Computed values

revPBE0 predicts that CdZn$_2$O$_3$ (cadmium zinc oxide) (P3m1) (biaxially strained by +2.25% in the (10$\bar{1}$0) plane) has a calculated smallest direct gap of 1.800 eV.
DFT-PBEsol gives ordered Hg$_{0.2}$Cd$_{0.8}$Se$_{0.2}$Te$_{0.8}$ (Cm) (pressurized to 4.5 GPa) a calculated smallest direct gap of 0.374 eV.
r2SCAN+rVV10 gives ScYAl2N4 (Cmmm) (at 6 GPa) a calculated smallest direct gap of 1.165 eV.
M06-SX gives Cd3Hg3SSe5 (P3m1) a calculated smallest direct gap of 0.732 eV and a hole mass (harmonic mean over directions) of 0.180 m_e.
HSE06@PBE gives ordered GaSe$_{0.5}$S$_{0.5}$ (R3m) (under biaxial strain of +2% in the (0001) plane, other dimensions fixed) a calculated smallest direct gap of 1.644 eV.
DFT (LDA) predicts that matlockite-type bismuth oxyiodide has a calculated smallest direct gap of 1.614 eV. In the lab, BiOI (P4/nmm) shows a smallest direct gap of 1.94 eV (298 K, optical absorption).
DFT-HSE06 gives WZ gallium arsenide (under biaxial strain of +3% in the (11$\bar{2}$0) plane, other dimensions fixed) a calculated smallest direct gap of 0.691 eV, a hole mass (harmonic mean over directions) of 0.109 m_e, an energy relative to the unstrained cell of 21.04 meV/atom and a mean in-plane stress, positive in tension of 4.722 GPa. In the lab, unstrained GaAs (F-43m) shows a band gap of 1.42 eV (300 K, bulk) and a hole mass of 0.45 m_e (valence band mass).
HSE06+D3 gives O$_2$BrF (Cc) (pressurized to 2 GPa) a calculated smallest direct gap of 4.258 eV.
DFT-HSE06 predicts that KNbI$_5$Cl (P1) has a calculated smallest direct gap of 1.356 eV.
r2SCANh predicts that strontium metatantalate (P$\bar{3}$1m) (biaxially strained by +2.4% in the (10$\bar{1}$0) plane) has a calculated smallest direct gap of 5.796 eV. In experiments on unstrained SrTa2O6 (orthorhombic, Pnma), the band gap is 4.4 eV.
revTPSS predicts that CsLiZrF$_6$ (cesium lithium zirconium fluoride) (P312) (biaxially strained by +3% in the (0001) plane) has a calculated smallest direct gap of 7.183 eV.
GW (G₀W₀@r2SCAN) gives ordered In$_{0.5}$Ga$_{0.5}$BN$_2$ (P3m1) a calculated smallest direct gap of 1.915 eV and a median energy of the optical transitions of 9.378 eV.
GW (G₀W₀@r2SCAN) gives guanajuatite (bismuth selenide) a calculated smallest direct gap of 1.465 eV. When Bi2Se3 (R-3m) is measured, the band gap is 0.3 eV (298 K).
HSE06+D3(BJ) predicts that C$_{16}$H$_{30}$Si$_2$ (P$\bar{1}$) (pressurized to 0.5 GPa) has a calculated smallest direct gap of 4.979 eV and a hole mass (harmonic mean over directions) of 2.861 m_e.
DFT-PBEsol gives Cu$_2$ZnO$_4$ (copper zinc oxide) (I4$_1$/a) (biaxially strained by +1.2% in the (001) plane) a calculated smallest direct gap of 0.580 eV.
DFT-HSE06 gives CaCuAs (calcium copper arsenide) (P6$_3$/mmc) (remark: doubtful) a calculated smallest direct gap of 1.345 eV.
DFT-PBEsol gives Li$_3$AsSSe$_3$ (Cm) a calculated smallest direct gap of 1.492 eV.
DFT (LDA) predicts that Ga$_6$BN$_2$As$_5$ (Cm) (remark: doubtful: the gap is so narrow that the bands may be crossed or inverted) has a calculated smallest direct gap of 0.103 eV.
HSE06@PBE predicts that LiTaSe$_2$ (lithium tantalum selenide) (P6$_3$/mmc) (using the LiTaS$_2$ cell parameters) has a calculated smallest direct gap of 2.170 eV.
DFT (LDA) gives C8H18N2Te4 (C2/m) (at 2 GPa) a calculated smallest direct gap of 0.502 eV.
DFT-HSE06 predicts that Hg$_2$GeTe$_4$ (I$\bar{4}$) has a calculated smallest direct gap of 0.830 eV. In experiments on it, the band gap is 0.4 eV (polycrystal, Goldsmid-Sharp estimate from the measured Seebeck maximum).
DD-r2SCANH predicts that Ba$_4$Al$_6$O$_{12}$Te (I$\bar{4}$3m) has a calculated smallest direct gap of 4.880 eV.
DFT-r2SCAN gives WTeO$_6$ (P2/m) a calculated smallest direct gap of 1.687 eV.
HSE06@PBE gives ordered Ga$_{0.5}$Al$_{0.5}$N (Cm) (biaxially strained by -1.6% in the (001) plane) a calculated smallest direct gap of 4.406 eV.